Simulation summary

AgCu3Ni2Sn2 (space group Amm2, No. 38), -1.5% biaxial strain in the (010) plane / PET-MAD-S 1.6 (machine-learned potential) / average volume per atom: 14.1 Å3/atom
Zn5HgSe2Te4 (space group P3m1, No. 156) / Stillinger-Weber (force field) (remark: without LO-TO splitting) / highest Γ-point phonon frequency: 307 cm^-1
HgZn7Te8 (space group Pm, No. 6) / RPBE / average volume per atom: 32.5 Å3/atom
wurtzite MgTe (space group P63mc) / MACE-MPA-0+D3(BJ) (machine-learned potential) / lowest optical phonon frequency at Γ (imaginary shown as negative): 31.50 cm^-1
rock-salt lead monoselenide (space group Fm-3m, No. 225) / DFT-PBE / cell length a: 6.209 Å / density: 7.942 g/cc / mean NN distance: 3.104 Å; vs expt.: a = 6.124 Å (halite, 298 K), density = 8.1 g/cm³ (300 K)
PbGeSiS6 (space group P2) / DFT-PBE / density: 2.831 g/cc / mean NN distance: 2.220 Å / cell length a: 6.651 Å / b: 7.415 Å / c-axis length: 6.770 Å / conventional unit cell angle β: 118.5 deg
α-MoCl3 (space group C2/m) / rVV10 / maximum atom-resolved spin moment: 1.261 μ_B
ScInGa2N4 (space group Pm, No. 6), +4.5% uniaxial strain along [100], other dimensions held / DFT-PBE / energy relative to the unstrained structure: 18.41 meV/atom / stress along the uniaxial loading direction (positive for tension): 9.593 GPa
WO3 (space group Pm-3m), -1.5% biaxial strain in the (001) plane / HSE06@PBE / calculated band gap Eg: 2.19 eV; vs expt.: unstrained WO3 (phase not stated): band gap = 2.7 eV (indirect, approximate)
zinc metasilicate (space group Ibam, No. 72) / DFT-PBE / calculated band gap Eg: 3.45 eV
Co3Bi4O6F6 (space group P1, No. 1) / PBE+U / net magnetic moment μ: 0.16 Bohr magnetons per atom
HfGeSi4N8 (space group R3m, No. 160), -1% biaxial strain in the (10-10) plane / GFN1-xTB (tight binding) / average volume per atom: 9.5 Å3/atom
CSi11 (space group Cm, No. 8) / PET-MAD-S 1.6 (machine-learned potential) / average volume per atom: 18.2 Å3/atom
In2GaAlP4 (space group I-4, No. 82), +2% biaxial strain in the (100) plane, other dimensions held / DFT-PBEsol / electron effective mass: 0.09 m_0
Na4SSe (space group Amm2, No. 38) / PBEsol+D3(BJ) / calculated band gap Eg: 1.26 eV
silver monoiodide (space group F-43m, No. 216), started as I-4m2 / DFT-PBEsol / ne − no: 0.000; vs expt.: AgI (iodyrite, P63mc): size of the birefringence = 0.01 (single crystal, at 589 nm)
Sn2GeSi3N8 (space group Pm, No. 6), -1% biaxial strain in the (010) plane / PBE0@PBE / calculated lowest direct bandgap: 4.021 eV
HfSiC2 (space group P63mc), at 2.5 GPa / WC / average volume per atom: 13.0 Å3/atom
Sr2OCl2 (space group Cmmm, No. 65) / DFT-r2SCAN / cell length a: 5.066 Å / b: 13.68 Å / c-axis length: 3.473 Å / density: 3.618 g/cc / mean NN distance: 2.706 Å / shortest O–neighbor distance in the first coordination shell: 2.412 Å
zinc monosulfide (space group P63mc, No. 186), -1% biaxial strain in the (0001) plane / PET-OMat-S (machine-learned potential) / average volume per atom: 19.9 Å3/atom; vs expt.: unstrained ZnS (16-layer polytype, P63mc): volume = 19.78 Å³/atom (diffraction)
nickelous chloride, 2D slab, -1.2% biaxial strain in its plane / PET-OMat-S (machine-learned potential) / energy relative to the unstrained structure: 2.095 meV/atom / average in-plane stress σ2D (+ tensile, − compressive): -0.811 N/m
magnesium ferrite (space group Cmcm, No. 63) / vdW-DF-C09 / average volume per atom: 9.4 Å3/atom; vs expt.: MgFe2O4 (P4122): volume = 9.98 Å³/atom (diffraction)
PbSiPAs (space group R3m, No. 160) / DFT (LDA) / lowest optical phonon frequency at Γ (imaginary shown as negative): 52.94 cm^-1
YPtBi (space group F-43m) / MACE-MPA-0+D3(BJ) (machine-learned potential) / average volume per atom: 24.6 Å3/atom
PtNiGe2 (space group P21/m, No. 11), +1% biaxial strain in the (001) plane, other dimensions held / DFT-PBE / mean NN distance: 2.433 Å / shortest Ge–neighbor distance in the first coordination shell: 2.371 Å / first-shell Ge bond distance (max.): 2.907 Å
Ba2CdGeO5 (space group Pmm2, No. 25) / PBEsol+D3(BJ) / average DOS within approximately ±0.2 eV of the Fermi level: 0.150 states/eV per atom
Al5P2As2Sb (space group I-4m2, No. 119) / DFT (LDA) / Debye temperature from elastic constants: 399.7 K
RuNiSi4 (space group P4/mmm, No. 123) / SevenNet-l3i5 (machine-learned potential) (remark: doubtful: it relaxed to a cell whose proportions differ from the given one's by over 8%) / average volume per atom: 14.2 Å3/atom
MoSTe (space group R3m, No. 160), +3.6% biaxial strain in the (0001) plane / PET-OMat-S+D3(BJ) (machine-learned potential) (remark: without LO-TO splitting) / highest Γ-point phonon frequency: 399 cm^-1
LiCd (space group Pm-3m, No. 221), at 1 GPa / DFT-PBE / average DOS within approximately ±0.2 eV of the Fermi level: 0.328 states/eV per atom / mean magnitude of the group velocity on the Fermi surface: 11.28 10⁵ m/s / arithmetic mean of the Voigt and Reuss shear moduli: 19.06 GPa / Young's modulus (Voigt–Reuss–Hill average): 48.36 GPa / C11: 44.65 GPa / C12: 30.03 GPa
Ta2Cr3CN4 (space group P3m1) / DFT-r2SCAN / net magnetic moment μ: 0.17 Bohr magnetons per atom
Pb2SSe, 2D slab, +1% uniaxial strain along a shortest lattice vector / MACE-MPA-0 (machine-learned potential) / energy relative to the unstrained structure: 0.408 meV/atom / uniaxial membrane stress (negative in compression): 0.276 N/m